Simulation summary

We ran optB88-vdW on InSb [P4/nmm] (on the lattice of InBi) (remark: doubtful) and found that its electronic density of states near the Fermi level (within about 0.2 eV) is 0.308 states/eV per atom and its mean Fermi velocity ⟨v_F⟩ is 4.863 10⁵ m/s.
When rock-salt YN [Fm-3m] is calculated with DFT (PBEsol), the shear modulus (VRH average) is 128.9 GPa, the isotropic Young's modulus in the Voigt–Reuss–Hill (VRH) scheme is 309.0 GPa, the stiffness matrix element C11 is 348.5 GPa, the stiffness matrix element C12 is 82.30 GPa and the stiffness matrix element C44 is 126.1 GPa.
We ran r2SCAN+SOC on ZrTa2C3 [P-3m1] (+1.6% uniaxial strain along [0001]) and found that its electronic density of states near the Fermi level (within about 0.2 eV) is 0.281 states/eV per atom, its strain energy is 4.227 meV per atom and its longitudinal stress in uniaxial tension (+) or compression (−) is 7.381 GPa.
When GaAlO3 [Cm] (-0.8% biaxial strain in the (100) plane) is calculated with MACE-MPA-0 (machine-learned potential), the strain energy is 1.088 meV per atom and the mean biaxial stress (tension positive) is -2.143 GPa.
When RbOs2O6 [Fd-3m] (-1.5% biaxial strain in the (001) plane) is calculated with WC, the electronic density of states near the Fermi level (within about 0.4 eV) is 0.592 states/eV per atom.
When HfO6Sr2Ti [Pmm2] is calculated with DFT (PBEsol) (remark: doubtful), the hole effective mass m_h* harmonically averaged over directions is 1.313 m_e.
We ran PET-MAD-S 1.6 (machine-learned potential) on beta-tin elemental silicon [I41/amd] (remark: without LO-TO splitting) and found that its maximum zone-center phonon frequency (no LO-TO splitting) is 314 cm⁻¹. In experiments on Si (diamond, Fd-3m), the highest zone-centre phonon is 520.2 cm⁻¹ (single crystal, 298 K, Raman scattering).
We ran DFT (PBEsol) on a sheet of TiFeCl6 and found that its avg. NN distance r_NN is 2.360 Å, its vertical distance between the top and bottom atoms is 2.741 Å, its lattice constant a is 6.005 Å and its mean Ti-site bond distance (CN = 6) is 2.353 Å.
We ran HSE06@PBE on AlAsINa [Fmmm] (biaxially strained by +0.5% in the (010) plane) and found that its computed E_g is 1.81 eV.
We ran DFT (PBEsol) on C2Na2Pd [P-3m1] (external pressure of 10 GPa) and found that its cell volume per atom is 14.8 A^3/atom.
When O6PbSr2Ti [P4/mmm] is calculated with TPSS, the computed min. direct gap is 1.371 eV.
When CdCu2MgO4 [Pm] (Pm atomic arrangement with 62% mixed pairs) is calculated with WC, the net magnetization is 0.00 μB/atom.
When 2H-copper indium oxide [P63/mmc] (biaxially strained by -1.6% in the (11-20) plane) is calculated with DFT (PBE), the softest optical mode frequency at q = 0 (negative if unstable) is 29.28 cm⁻¹.
We ran PBE+D3 on nitratine (NaNO3) [R-3c] (remark: without LO-TO splitting) and found that its maximum zone-center phonon frequency (no LO-TO splitting) is 1347 cm⁻¹. In experiments on NaNO3 (R-3c), the highest zone-centre phonon is 1384 cm⁻¹ (powder, film, micro-Raman).
We ran PET-OMat-S (machine-learned potential) on Gd2GeSi [Amm2] and found that its cell volume per atom is 23.2 A^3/atom.
When BrCdS2Sb [C2/m] (-3% axial strain in the [100] direction) is calculated with DFT (r2SCAN), the cell volume per atom is 24.9 A^3/atom. Experimentally, unstrained BrCdS2Sb (C2/m) has a volume of 24.56 Å³/atom (293 K, diffraction).